Simulation summary

NiAs-type chromium(II) telluride by DFT-PBE -> volume 23.2 Å³ per atom [experiment: volume 21.31 Å³/atom (diffraction)]
half-Heusler LaAuPb by DFT-r2SCAN -> net magnetic moment 0.00 μB per atom
DyMg₄ [P2₁/m, No. 11], spin polarization neglected by DFT-PBE -> density 3.54 g/cm³, states at Fermi level 0.49 per eV per atom
BaCo₄SnO₇ [I-4, No. 82], double counting: following, kelvin: 600 by PBEsol+DMFT at 600 K -> magnetic ions' share of the states at the poorer edge of the gap by DMFT, taken as 0 if there is no gap or a wide band sets it 0.0 %